Compound & Symmetry & Method & Volume [Å^3/atom] & experimental value \\
\hline
Cd₂Zr & I4/mmm & PBEsol & 20.5 & - \\
TaMoN2 & P-3m1 & LDA & 10.0 & - \\
Nb & - & EAM (force field) & 18.1 & volume = 18.56 Å³/atom (diffraction) \\
NiCoPt₂Ir₄Si₈ & Cm & SevenNet-l3i5 (machine-learned potential) & 14.2 & - \\
WTaC2 & P-6 & PET-OMAD-S (machine-learned potential) & 11.4 & - \\
CsCl-type MgAu & - & PBEsol & 17.3 & volume = 17.31 Å³/atom (diffraction) \\
CrMnTe2 & P-3m1 & PBEsol & 21.0 & - \\
CdZn₃O₄ & P4̄3m & SevenNet-l3i5 (machine-learned potential) & 13.5 & - \\
Hf₂BaCaO₆ & Amm2 & r2SCAN & 13.9 & - \\
NbW3 & Cmmm & r2SCAN & 16.4 & - \\
Hf3AsPS3 & P-6 & optB88-vdW & 20.1 & - \\
MnP-type PtGe & Pnma & PBE & 17.0 & volume = 16.08 Å³/atom (diffraction) \\
low quartz (SiO₂) & - & Vashishta (force field) & 12.6 & volume = 12.56 Å³/atom (diffraction) \\
AlGaAs₂ & P3m1 & PBEsol & 22.8 & - \\
Y3In3AlGaN8 & Cm & PBE & 12.9 & - \\
GeSi₃C₄ & R3m & PBE & 11.0 & - \\
GaIn₂N₃ & Cmc2₁ & r²SCAN+rVV10 & 14.0 & - \\
YCl₃ & C2/m & MACE-MPA-0+D3(BJ) (machine-learned potential) & 30.4 & volume = 31.05 Å³/atom (diffraction) \\
Hf2N2S & P63/mmc & PET-OMAD-S (machine-learned potential) & 13.9 & - \\
Hf₈BN₃O₄ & R3̄m & MACE-MPA-0 (machine-learned potential) & 12.0 & - \\
Cd₃Nb & Pm3̄m & PET-OMat-S (machine-learned potential) & 20.1 & volume = 18.72 Å³/atom (diffraction) \\
B31 NiSi & - & LDA & 11.5 & volume = 12.10 Å³/atom (diffraction) \\
Sn₂Mn₃V₂Ta & Amm2 & PET-OMat-S (machine-learned potential) & 15.6 & - \\
PbAs₂O₆ & P3̄1m & SevenNet-l3i5 (machine-learned potential) & 13.3 & - \\